In₃P₂Sb [P3m1] was studied in r2SCAN+D3(BJ) (remark: doubtful), where its arithmetic mean of the Voigt and Reuss shear moduli equals 25.15 GPa, its Young's modulus E in the Hill approximation equals 65.65 GPa, its C11 equals 91.01 GPa, its C12 equals 43.13 GPa, its C13 equals 31.22 GPa and its C33 equals 113.3 GPa.
Sn₂CGe [P3m1] was studied in MACE-MPA-0 (machine-learned potential), where its arithmetic mean of the Voigt and Reuss shear moduli equals 24.82 GPa, its Young's modulus E in the Hill approximation equals 66.49 GPa, its C11 equals 99.43 GPa, its C12 equals 51.15 GPa, its C13 equals 50.80 GPa and its C33 equals 119.2 GPa.
CdZrO3 [Pm-3m] was studied in MACE-MPA-0 (machine-learned potential), where its arithmetic mean of the Voigt and Reuss shear moduli equals 45.05 GPa, its Young's modulus E in the Hill approximation equals 123.4 GPa, its C11 equals 288.2 GPa, its C12 equals 93.45 GPa, its C44 equals 25.31 GPa and its Poisson's ratio (Hill) equals 0.370.
Within MACE-MPA-0 (machine-learned potential), Ni₂Pd₂GeSi₃ [Pm] is found to have an arithmetic mean of the Voigt and Reuss shear moduli of 61.55 GPa and a Young's modulus E in the Hill approximation of 162.4 GPa.
Within DFT (LDA), Bi₂Te₃ [R3̄m] (external pressure of 4.5 GPa) is found to have an arithmetic mean of the Voigt and Reuss shear moduli of 34.78 GPa, a Young's modulus E in the Hill approximation of 89.02 GPa, a C11 of 111.8 GPa, a C12 of 32.79 GPa and a C13 of 55.38 GPa. In the lab, Bi2Te3 (R-3m) at ambient pressure shows a shear modulus of 18 GPa (polycrystal, 300 K, resonant ultrasound), a Young's modulus of 32.4 GPa (single crystal, bulk, nanoindentation), a C11 of 68.47 GPa (single crystal, 300 K, sound velocity), a C12 of 21.77 GPa (single crystal, 300 K) and a C13 of 27.04 GPa (single crystal, 300 K, sound velocity).
Within DFT-PBEsol, GaInSb₂ [P3m1] (remark: doubtful) is found to have an arithmetic mean of the Voigt and Reuss shear moduli of 24.13 GPa, a Young's modulus E in the Hill approximation of 61.59 GPa, a C11 of 79.71 GPa, a C12 of 30.91 GPa, a C13 of 23.49 GPa and a C33 of 98.41 GPa.
Within PET-MAD-S 1.6 (machine-learned potential), B2 RuAl (using the TiRu cell parameters) is found to have an arithmetic mean of the Voigt and Reuss shear moduli of 76.36 GPa, a Young's modulus E in the Hill approximation of 194.2 GPa, a C11 of 222.4 GPa, a C12 of 101.5 GPa, a C44 of 89.29 GPa and a Poisson's ratio (Hill) of 0.272. Experimentally, unstrained RuAl (Pm-3m) has a shear modulus of 106 GPa (polycrystal, experimental column of Table 8), a Young's modulus of 267 GPa and a Poisson's ratio of 0.28 (polycrystal, experimental column of Table 8).
Within DFT-PBEsol, rock-salt AgCl [Fm-3m] is found to have an arithmetic mean of the Voigt and Reuss shear moduli of 7.74 GPa, a Young's modulus E in the Hill approximation of 22.21 GPa, a C11 of 77.88 GPa, a C12 of 46.70 GPa and a C44 of 4.64 GPa. When AgCl (Fm-3m) is measured, the shear modulus is 7.1 GPa, the Young's modulus is 20 GPa, the C11 is 75.8 GPa (at a low temperature, from ultrasonic speeds of sound, on a single crystal), the C12 is 36.2 GPa (single crystal, 293 K, ultrasonic) and the C44 is 6.25 GPa (single crystal, 293 K, ultrasonic).
Within MACE-MPA-0 (machine-learned potential), Al₃In₂AsSb₄ [Imm2] is found to have an arithmetic mean of the Voigt and Reuss shear moduli of 22.30 GPa, a Young's modulus E in the Hill approximation of 58.09 GPa, a Poisson's ratio (Hill) of 0.303, a Vickers hardness (empirical model) of 3.367 GPa, a speed of sound (longitudinal, polycrystalline) of 4.095 km s⁻¹ and a transverse elastic wave velocity in the polycrystal of 2.179 km s⁻¹.
Within GFN1-xTB (tight binding), Al₈P₇As [Cm] is found to have an arithmetic mean of the Voigt and Reuss shear moduli of 36.67 GPa, a Young's modulus E in the Hill approximation of 93.51 GPa, a Poisson's ratio (Hill) of 0.275, a Vickers hardness (empirical model) of 5.537 GPa, a speed of sound (longitudinal, polycrystalline) of 6.937 km s⁻¹ and a transverse elastic wave velocity in the polycrystal of 3.864 km s⁻¹.
CSi₁₅ [Amm2] was studied in GFN1-xTB (tight binding), where its arithmetic mean of the Voigt and Reuss shear moduli equals 46.55 GPa and its Young's modulus E in the Hill approximation equals 119.0 GPa.
Within DFT (LDA), MoWSe₄ [P6̄m2] is found to have an arithmetic mean of the Voigt and Reuss shear moduli of 42.36 GPa, a Young's modulus E in the Hill approximation of 101.3 GPa, a C11 of 204.9 GPa, a C12 of 43.36 GPa and a C13 of 13.36 GPa.